Within PBEsol, cubic Mn4GeS8 (space group F-43m, no. 216) is found to have a compression modulus of 88 GPa. The (110) surface of tetragonal BaPdCuGa2 (space group P4/nmm, no. 129) (t_film = 6.5 Å) was studied in PBEsol, where its DOS within ~0.2 eV of EF equals 0.461 states/eV per atom. Within SevenNet-l3i5 (machine-learned potential), monoclinic CsPbInBr4Cl2 (space group C2, no. 5) is found to have a compression modulus of 9 GPa. A neutral S vacancy in rhombohedral ordered GaSe0.5S0.5 (space group R3m, no. 160) (28-atom supercell) was studied in HSE06@PBE, where its calculated maximum gap around the Fermi energy equals 1.302 eV and its calculated E_LUMO − E_HOMO equals 1.302 eV. A slab model of the (001) surface of Ta2W (thickness ≈ 10 Å) was studied in LDA, where its electron work function equals 4.23 eV. Cu substituting for Ag in Cs4AgI3 (space group Cmmm) (1 in 4) was studied in HSE06, where its calculated maximum gap around the Fermi energy equals 2.614 eV and its calculated E_LUMO − E_HOMO equals 2.614 eV. tetragonal PdIn2 (space group I4/mcm, no. 140) was studied in OFR2, where its DOS within ~0.4 eV of EF equals 0.396 states/eV per atom. Within PBEsol, hexagonal Ca3AuIn3Ge2 (space group P-62m, no. 189) is found to have an elastic stiffness constant C33 of 116.5 GPa, an elastic stiffness constant C44 of 45.72 GPa, a Poisson's ratio (Voigt–Reuss–Hill average) of 0.222, a polycrystalline P-wave velocity of 4.194 km s⁻¹, an isotropic aggregate VS of 2.506 km s⁻¹ and a Debye temperature ΘD from the average sound velocity of 290.6 K. Measurements on GaS (3-layer polytype, R-3m) find a band gap of 2.55 eV (film, room-temperature photoluminescence). Substitutional Ti on the Ga site in rhombohedral GaS (space group R-3m, no. 166) (12.5% Ti doping) was studied in optB86b-vdW, where its calculated maximum gap around the Fermi energy equals 0.699 eV and its calculated E_LUMO − E_HOMO equals 0.000 eV. Within BEEF-vdW, a neutral P antisite on the N site in trigonal Ga4NP3 (space group P3m1, no. 156) (32 atoms per supercell, pure elements as reference) is found to have a formation enthalpy of -1.30 eV. tetragonal Ti5Fe4Ga (space group P4/mmm, no. 123) was studied in r2SCAN-L, where its DOS within ~0.2 eV of EF equals 0.575 states/eV per atom. W substituting for Ti in Ti4N5 (space group I4/m) (1 in 16) was studied in PBEsol, where its DOS within ~0.4 eV of EF equals 0.255 states/eV per atom. The (100) surface of Ag2AlBO4 (space group I-4) (7.2 Å film) was studied in HSE06, where its calculated bandgap energy equals 2.47 eV. trigonal Ru4Rh (space group P-3m1, no. 164) was studied in r2SCAN, where its DOS within ~0.4 eV of EF equals 0.895 states/eV per atom. The (001) surface of monoclinic SrY2F8 (space group C2, no. 5) (t_film = 15.4 Å) was studied in LDA (remark: doubtful: it includes the strain energy of another functional's geometry), where its γ_surf equals 0.75 J/m2. Within MACE-MPA-0+D3(BJ) (machine-learned potential), tetragonal Mg2GeSiAs4 (space group I-4, no. 82) is found to have a formation energy per atom of -0.26 eV per atom. Within HSE06, tetragonal Pt3Al (space group I4/mcm, no. 140) is found to have a DOS within ~0.4 eV of EF of 0.389 states/eV per atom. Within HISS, the (100) surface of tetragonal Rb2NiBr5 (space group I4mm, no. 107) (t_film = 11.1 Å) is found to have a maximum local spin moment of 1.323 Bohr magnetons. Substitutional Pb on the In site (site 4 of 4) in tetragonal In7As5Sb2 (space group I-4m2, no. 119) (1 in every 14 substituted) was studied in PBEsol, where its energy of substitution equals 1.07 eV. The (110) surface of tetragonal Ti5Zn4Al (space group P4/mmm, no. 123) (t_film = 7.9 Å) was studied in r2SCAN, where its DOS within ~0.2 eV of EF equals 0.583 states/eV per atom, its spin polarisation near the Fermi level equals 2.30 % and its maximum local spin moment equals 1.286 Bohr magnetons. Substitutional In on the Ge site in tetragonal Y2GeMoO8 (space group I-4, no. 82) (1 in every 4 substituted) was studied in HSE06, where its calculated maximum gap around the Fermi energy equals 3.186 eV, its calculated E_LUMO − E_HOMO equals 0.000 eV, its total spin moment per cell equals 1 Bohr magnetons and its maximum local spin moment equals 0.132 Bohr magnetons. Substitutional As on the Ir site in L12 TiIr3 (space group Pm-3m, no. 221) (1 in every 24 substituted) was studied in r2SCAN+SOC, where its DOS within ~0.4 eV of EF equals 0.574 states/eV per atom. The (001) surface of monoclinic EuGa (space group C2/m, no. 12) (t_film = 15.7 Å) was studied in PBEsol, where its magnetic moment equals 3.50 μ_B/atom. In substituting for Sn in SnGeSi10 (space group P3m1) (1 in 4) was studied in WC (remark: doubtful: it includes the strain energy of another functional's geometry), where its energy of substitution equals 0.23 eV.